NiS$_{2}$Ti (space group Imm2)
functional: LDA
remark: doubtful
density of states within about 0.2 eV of the Fermi level: 0.341 states/eV per atom

B2 MgY (space group Pm-3m)
functional: r2SCAN
density of states within about 0.2 eV of the Fermi level: 1.137 states/eV per atom
mean Fermi velocity: 3.547 10⁵ m/s

Al$_{4}$GeO$_{8}$ (space group C2/m), (001) slab, 7.6 Å film
functional: PBE0@PBE
ionization potential: 8.34 eV

NbWTe4 (space group P-6m2), I substituting for Te (next to 3 W), 1 in 16
functional: rev-vdW-DF2
substitution energy: 0.23 eV

Ge$_{2}$SSe (space group P2$_{1}$/m)
functional: LDA
energy of formation: -0.29 eV per atom

ClMg$_{2}$P (space group P-6m2), (11-20) slab, 9.0 Å film
functional: PBE
remark: doubtful: it includes the strain energy of another functional's geometry
surface energy: 0.19 J/m²

S$_{8}$Ta$_{3}$W, two-dimensional crystal
functional: SevenNet-l3i5 (machine-learned potential)
remark: doubtful: the cell and its end members may not have kept one structure
energy of mixing from TaS2 and WS2 as such sheets: 5.222 meV/atom

Mg$_{2}$O$_{5}$Zn$_{3}$ (space group Imm2)
functional: r2SCAN
energy of formation: -2.16 eV per atom

BiBr$_{6}$In, neutral bismuth vacancy in a sheet, under +2.4% of biaxial strain in its plane, 32-atom cell
functional: PBEsol
electron affinity: 6.07 eV

3R-GaSe, two-dimensional crystal, 4 layers
functional: LDA
remark: doubtful
electron affinity: 4.11 eV
measured: GaSe (phase not stated): electron affinity 3.35 eV

Au$_{3}$Bi (space group Pmmn), (100) slab, 4.6 Å film
functional: PBEsol
remark: doubtful
density of states within about 0.2 eV of the Fermi level: 0.329 states/eV per atom

Ba6SiGeO10 (space group I-42m)
functional: SevenNet-l3i5 (machine-learned potential)
volume: 17.7 Å³ per atom

SSeZr (space group P3m1), two-dimensional crystal, 1 layer
functional: rev-vdW-DF2
mean distance to the nearest neighbour: 2.609 Å
height between the outermost atoms: 3.030 Å
lattice constant a: 3.722 Å

NbP (space group P-6m2), chromium-on-niobium substitution, under +1.5% of biaxial strain in the (0001) plane, 25% Cr
functional: PBEsol
lattice constant a: 3.340 Å
lattice constant c: 3.163 Å
mean distance from the doped site to its 6 nearest neighbours: 2.458 Å
change in volume per atom: -3.652 %

Ge$_{2}$S$_{3}$Sb$_{2}$Se$_{2}$ (space group Cm)
functional: MACE-MPA-0 (machine-learned potential)
remark: doubtful: the cell and its end members may not have kept one structure
energy of mixing from Ge2Sb2Se5 and Ge2Sb2S5 in the Cm structure: 7.467 meV/atom

Al$_{6}$CoRu$_{3}$ (space group P3m1), neutral native cobalt interstitial, 30-atom cell
functional: PBEsol
density of states within about 0.4 eV of the Fermi level: 0.551 states/eV per atom

Ir$_{2}$RuSi$_{6}$ (space group P-3m1), neutral silicon vacancy (next to 1 Ir, 3 Ru and 6 Si), 36-atom cell
functional: PBEsol
density of states within about 0.4 eV of the Fermi level: 0.438 states/eV per atom

HfTiTe3Se, sheet
functional: LDA
remark: doubtful: it includes the strain energy of another functional's geometry
energy of mixing from HfTiSe4 and HfTiTe4 as such sheets: 1.747 meV/atom

As$_{2}$Ga$_{3}$N (space group Cmc2$_{1}$)
functional: LDA
energy of formation: -0.42 eV per atom

Sn3Ge3SeS2Te3 (space group Cm), (010) surface, 12.4 Å film
functional: revPBE
remark: doubtful: it includes the strain energy of another functional's geometry
surface energy: 0.15 J/m²

rock-salt CdS, (110) slab, 17.2 Å film
functional: PET-OMAD-S (machine-learned potential)
surface energy: 0.72 J/m²

Ge$_{3}$Ti$_{5}$ (space group P6$_{3}$/mcm), neutral hydrogen at an interstitial site, 32-atom cell, Ti-rich
functional: optB88-vdW
remark: doubtful: it includes the strain energy of another functional's geometry
defect formation energy: -0.53 eV

InLiO (space group P4/mmm), nitrogen-on-oxygen substitution, 1 in 8
functional: PBEsol
density of states within about 0.4 eV of the Fermi level: 0.215 states/eV per atom

O$_{8}$ScTa$_{2}$Y (space group P2)
functional: r2SCAN
remark: doubtful
mean electron mass: 1.88 electron masses

Heusler Ag$_{2}$LiSn
functional: PBE
lattice constant a: 6.684 Å
measured: a = 6.592 Å (293 K, diffraction)

Ta (space group Im-3m), (110) surface, 16.4 Å film
functional: PBE
work function: 4.73 eV
measured: work function 4.8 eV (single crystal, (110) face, linear temperature fit extrapolated to 0 K, thermionic emission)

CdInGaO4 (space group Imma)
functional: PW91
volume: 13.2 Å³ per atom

MgSiN2 (space group P3m1), (11-20) surface, 7.8 Å film
functional: HSE06@PBE
ionization potential: 5.74 eV

SnSi5C6 (space group Cm), neutral C vacancy (site 5 of 6), 24-atom cell, from the pure elements
functional: PW91
remark: doubtful: it includes the strain energy of another functional's geometry
defect formation energy: 4.17 eV

CsLuS2 (space group P63/mmc), (11-20) surface, 9.9 Å film
functional: PBEsol+D3
electron affinity: 1.68 eV

CO$_{6}$Si$_{2}$ (space group C2)
functional: PBEsol
shear modulus (Hill average): 62.79 GPa
Young's modulus (Hill average): 149.7 GPa

AuIn$_{2}$Sn$_{2}$ (space group C2/m), (001) slab, 19.1 Å film
functional: PBEsol
density of states within about 0.2 eV of the Fermi level: 0.497 states/eV per atom